* Fe4Ni (C2/m), (100) surface, 17.2 Å film: revPBE WF 3.62 eV
* paradamite (HZn$_{2}$AsO$_{5}$): HSE06+D3(BJ) theoretical widest gap in the density of states around E$_{F}$ 4.467 eV, theoretical HOMO-LUMO energy gap ΔE$_{HL}$ 4.467 eV
* tetragonal Hf1 Ru2 Si2 Sr1 (P4mm), point defect Ru$_{\mathrm{Hf}}$[0], 24-atom cell, from the pure elements: PET-OMAD-S (machine-learned potential) formation energy 2.49 eV
* tetragonal B2 Mo3(100) surface (P4/mbm), 12.1 Å film: DFT (PBE) surface energy 3.03 J m⁻²
* cubic Ir1 Mo6 Pt1 (Pm-3), point defect Pb$_{\mathrm{Pt}}$, 1 in 4: MACE-MPA-0 (machine-learned potential) energy of substitution 2.52 eV
* CoFe3 (P4/mmm), (110) surface, 7.9 Å film: DFT (PBE) WF 4.85 eV
* rhombohedral Mg1 O3 Si1 (R32), point defect Mg$_{\mathrm{Si}}$[0], 40-atom cell, from the pure elements: r2SCAN meta-GGA (remark: doubtful: it includes the strain energy of another functional's geometry) formation energy 4.23 eV
* monoclinic ordered Hf$_{0.5}$Zr$_{0.5}$Se$_{2}$ (C2/m), ultrathin sheet, 3 layers: PBE+D3(BJ) mean distance to the closest neighbouring atom 2.673 angstrom, vertical height h between the lowest and highest atoms 15.33 angstrom, mean interlayer d-spacing 6.069 angstrom
* monoclinic ordered Mg$_{0.5}$Zn$_{0.5}$Se$_{0.25}$Te$_{0.75}$ (Pm): DFT (PBEsol) volume 29.0 Å^3/atom
* orthorhombic Hf1 N2 Nb1 (Pmma), point defect Nb$_{\mathrm{Hf}}$[0], 32-atom cell: DFT (PBE) average displacement of first-nearest-neighbor atoms away from the defect site -0.023 angstrom, maximum host-atom displacement 0.027 angstrom
* rock-salt ScN (Fm-3m): LAK B$_{0}$ 218 GPa; vs experimental value: bulk modulus = 221 GPa (powder, synchrotron XRD in a diamond anvil cell to 53.9 GPa)
* rutile GeO$_{2}$ (P4$_{2}$/mnm), point defect N$_{\mathrm{O}}$, 1 in 16: DFT-LDA (remark: doubtful: it includes the strain energy of another functional's geometry) energy of substitution 4.59 eV